| formula | space group | case | functional | remark | IP [eV] | lab value |
|---|---|---|---|---|---|---|
| chromium sulfide chloride | Pmmn, no. 59 | free-standing 2D crystal, thickness 1 layer | HLE17 | - | 8.6 | - |
| NaLiTe(010) surface | Pnma, no. 62 | 11.4 Å slab | rSCAN | - | 4.9 | - |
| iron metagermanate clinopyroxene(001) surface | - | 5.0 Å slab | HSE12 | doubtful: this k-mesh is coarse for a metal | 6.4 | - |
| Ca2ZrO4(100) surface | Pbam, no. 55 | 14.2 Å slab | PBEsol | - | 5.8 | - |
| rutile-type tungsten dioxide(101) surface | - | 4.7 Å slab | HSE06 | - | 4.1 | - |
| ZrGe2O6(10-11) surface | P-31m, no. 162 | 12.4 Å slab | HSE06 | - | 8.2 | - |
| ZrSe2 | R-3m | sheet, 2 layers | r2SCAN+D3(BJ)-ATM | - | 6.0 | ZrSe2 (P-3m1): ionisation energy = 6.12 eV (single crystal, (001) face, photoemission) |
| CaAg2GeS4(100) surface | I222, no. 23 | 10.2 Å slab | BEEF-vdW | - | 5.8 | - |
| CdGa2SnO6(001) surface | C2/c, no. 15 | 5.5 Å slab | PBEsol | - | 6.2 | - |
| ordered Cd0.2Zn0.8S(100) surface | Imm2, no. 44 | 7.7 Å slab | TM | - | 6.1 | - |
| WTiSiC3(11-20) surface | P3m1, no. 156 | 4.7 Å slab | r2SCAN+SOC | - | 4.5 | - |
| K2Li2ThS4(010) surface | C2/m, no. 12 | 8.2 Å slab | PBEsol | - | 4.2 | - |
| HgGeSe | P3m1 | (11-20) surface, 9.8 Å film | r2SCAN | - | 4.7 | - |
| ordered In0.6Ga0.4P0.2As0.8(010) surface | Cm, no. 8 | 6.2 Å slab | HSE06 | - | 5.4 | - |
| Zr2N2O(100) surface | I4/mmm, no. 139 | 12.0 Å slab | r2SCAN+rVV10 | - | 4.9 | - |
| α-ruthenium tetraphosphide(010) surface | P21/c, no. 14 | 9.3 Å slab | LDA | - | 5.4 | - |
| magnesium orthosilicate(001) surface | Fddd, no. 70 | 8.1 Å slab | HISS | - | 8.6 | - |
| Hf2ZrSnS8 | C2/m | sheet, 3 layers | HSE06+D3(BJ) | - | 7.2 | - |
| Sb2S3 | P21/m | sheet, 3 layers | LDA | - | 5.1 | - |
| Re2STe3 | P-1 | sheet, 1 layer | vdW-DF | - | 4.9 | - |
| stannous bromide(10-11) surface | P63/m, no. 176 | 8.1 Å slab | SG4 | - | 6.0 | - |
| zinc(II) selenide(010) surface | Pmmn, no. 59 | 12.3 Å slab | PBEsol | - | 5.6 | ZnSe (phase not stated): ionisation energy = 6.82 eV (photothreshold) |
| ordered CdSn0.5Si0.5As2(100) surface | I-4, no. 82 | 12.0 Å slab | PBEsol | - | 4.8 | - |
| Ge3SSeTe(010) surface | Cm, no. 8 | 5.9 Å slab | HSEsol | - | 5.0 | - |